Calculated properties

B2 SbIn by DFT (PBEsol) → formation energy per atom 0.09 eV/atom [measured: SbIn (F-43m): formation enthalpy -31 kJ/mol (298 K, thermochemical tables)]